First-principles data

DFT-r2SCAN run on Hf2Ni2AlSb in I-42d, #122, (213) surface, no spin (remark: may be polar) finished: surface energy = 2.10 J/m2
DFT-r2SCAN run on Bi2Si3O9 in P63/m, (0001) surface finished: ionization potential = 4.85 eV
HSE06+D3 run on Sb2TeSe2 in Pnma, #62 finished: volume = 27.2 Å³/atom [measured: Sb2TeSe2 (R3m): volume = 28.79 Å³/atom (diffraction)]
DFT-r2SCAN run on PaVO5 in Pbcm, #57, neutral O vacancy (Vac_{O}), O-rich finished: formation energy = 1.97 eV